According to PET-OMat-S (machine-learned potential), 15R-zinc sulfide (starting from R3m structure 2) has a heat of formation of -0.82 eV/atom. Experiment gives ZnS (phase not stated) a formation enthalpy of -202.9 kJ/mol (298.16 K).
At the GGA-PBE level, AlBiGaSb [#156] (+1.5% equibiaxial strain in (0001)) shows an out-of-plane strain normal to (0001) of -0.599 %.
At the GGA-PBEsol level, dicalcium silicate [#164] shows a cell volume per atom of 12.9 Å3/atom. When Ca2SiO4 (P21/c) is measured, the volume is 12.33 Å³/atom (diffraction).
According to GGA-PBEsol, As3Sb [Pm] (at 2 GPa) has a cell volume per atom of 22.4 Å3/atom.
At the LAK level, O6SiSnZn2 [#14] shows a calculated min. direct gap of 3.225 eV.
At the GGA-PBEsol level, YSc2Ga2N5 [Imm2] shows a direction-averaged hole mass mh (harmonic mean) of 0.432 mₑ.
According to LAK, Al11NiTa4 [#21] has a calculated band gap of 0.00 eV.
At the GGA-PBEsol level, As2GaIn [#156] (-0.5% equibiaxial strain in (0001)) (remark: without LO-TO splitting) shows a highest optical phonon frequency at Γ of 249 cm^-1.
At the GGA-PBEsol level, GaPO4 [I-4] (remark: without LO-TO splitting) shows a highest optical phonon frequency at Γ of 1034 cm^-1.
At the GGA-PBEsol level, CoTe2Zn [#47] shows a density of 7.882 g/cm³, an average nearest-neighbor distance of 2.712 angstrom, a lattice constant a of 3.827 angstrom, a b-axis lattice constant of 3.843 angstrom, a cell length c of 5.437 angstrom and a Co-site bond length averaged over the 6 nearest neighbours of 2.714 angstrom.
At the r²SCAN level, Hg2Cd2S3Se [P3m1] shows a direction-averaged hole mass mh (harmonic mean) of 0.139 mₑ.
According to r²SCAN, CdZnTe2 [P3m1] has a GH of 18.27 GPa, an E_Hill of 48.13 GPa, a stiffness matrix element C11 of 67.70 GPa, a stiffness matrix element C12 of 32.85 GPa and a stiffness matrix element C13 of 26.86 GPa.